Simulation summary

Na2Li2CaP2 in #166, -2.4% axial strain along [1-100] at fixed cross-section by r2SCAN -> strain energy 3.527 meV per atom, uniaxial tensile stress (negative in compression) -2.492 GPa
Y3IrAg2 in #164 by HSE06 -> C33 136.5 GPa, C44 35.30 GPa, polycrystalline Poisson's ratio ν (Hill average) 0.327, polycrystalline longitudinal sound velocity 4.009 km/s, transverse wave speed cT in a polycrystalline solid 2.030 km/s, Debye temperature (elastic) 240.4 K
NbMo4 in #166 by HSE06 -> wavenumber of the lowest-lying optical phonon at the Brillouin zone centre (negative if imaginary) 214.1 cm⁻¹
AlB2-type TaB2 in #191 by r2SCAN (remark: doubtful: two programs disagree under PBEsol) -> electrical resistivity at 300 K 12.2 μΩ-cm [expt.: resistivity 14 μΩ cm (295 K, handbook value)]
stannite Cu2CdGeSe4 in #121, +1.6% axial strain along [100] at fixed cross-section by r2SCAN -> average nearest-neighbor distance 2.451 Å, minimum first-shell coordination distance d_min of Se 2.417 Å, maximum first-shell Se–neighbour separation r_max 2.678 Å
InGa4As2P3 in R3m, on the lattice of InAl4As2P3 by MACE-MPA-0 (machine-learned potential) (remark: without LO-TO splitting) -> highest optical phonon frequency at Γ 359 cm⁻¹
Ge6SiC in #160, uniaxial strain ε = +1% along [0001] by r2SCAN -> lattice constant a 3.815 Å, unit cell dimension c 37.78 Å, density 4.978 g/cm^3, average nearest-neighbor distance 2.250 Å, minimum first-shell coordination distance d_min of Si 1.896 Å, maximum first-shell Si–neighbour separation r_max 1.896 Å
Ba2SrPbSe4 in P2/m by PET-OMat-S (machine-learned potential) -> K0 39 GPa
Ti2WIn in #123 by HISS (remark: without LO-TO splitting) -> highest optical phonon frequency at Γ 314 cm⁻¹
InBiO2 in #166 by LDA -> wavenumber of the lowest-lying optical phonon at the Brillouin zone centre (negative if imaginary) 58.23 cm⁻¹
HfAg3S4 in #215 by HSE06 -> wavenumber of the lowest-lying optical phonon at the Brillouin zone centre (negative if imaginary) 35.74 cm⁻¹
V4Mo in #166, at 8 gigapascals by r2SCAN+SOC -> volume per atom 13.2 Å³/atom
CsRb2GaF6 in #2 by r2SCAN -> E_form -3.02 eV/atom
SrCuYSe3 in #11 by PET-OMAD-S+D3(BJ) (machine-learned potential) -> volume per atom 23.3 Å³/atom
InScO3 in P63/mmc by PET-OMAD-S (machine-learned potential) -> C44 64.22 GPa, polycrystalline Poisson's ratio ν (Hill average) 0.328, polycrystalline longitudinal sound velocity 6.679 km/s, transverse wave speed cT in a polycrystalline solid 3.378 km/s, Debye temperature (elastic) 482.8 K
NiVP2 in #194 by PBEsol -> E_form -0.73 eV/atom